DFT results

Heusler FeCo2Ga by PBEsol -> E_form -0.24 eV atom⁻¹; vs experimental value: formation enthalpy = -103.2 kJ/mol (powder, 298 K, high-temperature direct synthesis calorimetry)
S in I4/mmm by vdW-DF3-opt2 -> c13 3.20 GPa, c33 48.41 GPa, c44 8.94 GPa, polycrystalline Poisson's ratio ν (Hill average) 0.303; vs experimental value: S (amorphous, glassy): Poisson's ratio = 0.379 (273 K)